PET-MAD-S 1.6+D3(BJ) (machine-learned potential) run on PbSiCS (space group R3m, rhombohedral) (remark: without LO-TO splitting) finished: ω_max(Γ) = 974 cm-1
SevenNet-0+D3(BJ) (machine-learned potential) run on PbSiAs2 (space group R3m) (remark: without LO-TO splitting) finished: ω_max(Γ) = 388 cm-1
DFT-PBE run on Mo3InTe3 (space group P63/m, hexagonal) (remark: without LO-TO splitting) finished: ω_max(Γ) = 268 cm-1
PET-MAD-S 1.6+D3(BJ) (machine-learned potential) run on ordered Ga0.5Al0.5P0.5Sb0.5 (space group R3m, rhombohedral) (remark: without LO-TO splitting) finished: ω_max(Γ) = 379 cm-1
PET-OMat-S+D3(BJ) (machine-learned potential) run on Sb2Te3 (space group Pnma) (remark: without LO-TO splitting) finished: ω_max(Γ) = 167 cm-1 [experiment: Sb2Te3 (rhombohedral, R-3m): highest zone-centre phonon = 165 cm⁻¹ (Raman spectroscopy)]
SevenNet-0 (machine-learned potential) run on ordered AlP0.2As0.8 (space group I-4, tetragonal) (remark: without LO-TO splitting) finished: ω_max(Γ) = 375 cm-1
PET-MAD-S 1.6 (machine-learned potential) run on PtZnSn2 (space group P-3m1) (remark: without LO-TO splitting) finished: ω_max(Γ) = 217 cm-1
PET-MAD-S 1.6 (machine-learned potential) run on ordered W0.75Mo0.25Si2 (space group Immm, orthorhombic) (remark: without LO-TO splitting) finished: ω_max(Γ) = 446 cm-1
PET-OMAD-S (machine-learned potential) run on ordered W0.5Mo0.5Si2 (space group Cmme, orthorhombic) (remark: without LO-TO splitting) finished: ω_max(Γ) = 420 cm-1
DFT-PBEsol run on Co3Ni (space group P4/mmm, tetragonal) (remark: without LO-TO splitting) finished: ω_max(Γ) = 260 cm-1
PBE+D3(BJ) run on TaWS4 (space group Cm, monoclinic) (remark: without LO-TO splitting) finished: ω_max(Γ) = 403 cm-1
MACE-MPA-0 (machine-learned potential) run on MgCdZnO3 (space group P3m1, trigonal) (remark: without LO-TO splitting) finished: ω_max(Γ) = 563 cm-1
DFT-PBE run on Sc3Al2N5 (space group C2/m) (remark: without LO-TO splitting) finished: ω_max(Γ) = 629 cm-1
PET-OMat-S (machine-learned potential) run on HfCoNiSi2 (space group I-4m2) (remark: without LO-TO splitting) finished: ω_max(Γ) = 508 cm-1
DFT-PBEsol run on GaBP2 (space group R3m) (remark: without LO-TO splitting) finished: ω_max(Γ) = 722 cm-1
DFT-PBE run on BiRuO3 (space group R3c, rhombohedral) (remark: without LO-TO splitting) finished: ω_max(Γ) = 520 cm-1
SevenNet-0+D3(BJ) (machine-learned potential) run on TiSn2S3Se3 (space group R3) (remark: without LO-TO splitting) finished: ω_max(Γ) = 289 cm-1
DFT-PBE run on ordered AlP0.5As0.5 (space group R3m, rhombohedral) (remark: without LO-TO splitting) finished: ω_max(Γ) = 409 cm-1
DFT-PBEsol run on Ca3S2Se (space group P-6m2, hexagonal) (remark: without LO-TO splitting) finished: ω_max(Γ) = 320 cm-1
PET-OMat-S (machine-learned potential) run on Fe2PtNi (space group Pmmm, orthorhombic) (remark: without LO-TO splitting) finished: ω_max(Γ) = 242 cm-1
DFT-PBEsol run on AlB2P2As (space group P3m1) (remark: without LO-TO splitting) finished: ω_max(Γ) = 721 cm-1
PET-OMAD-S+D3(BJ) (machine-learned potential) run on ordered Cd0.5Zn0.5Br2 (space group C2/m, monoclinic) (remark: without LO-TO splitting) finished: ω_max(Γ) = 183 cm-1
PET-OMat-S (machine-learned potential) run on Zr3CN (space group R-3, rhombohedral) (remark: without LO-TO splitting) finished: ω_max(Γ) = 544 cm-1
DFT-PBE run on YSc2AlN4 (space group R3m, rhombohedral) (remark: without LO-TO splitting) finished: ω_max(Γ) = 652 cm-1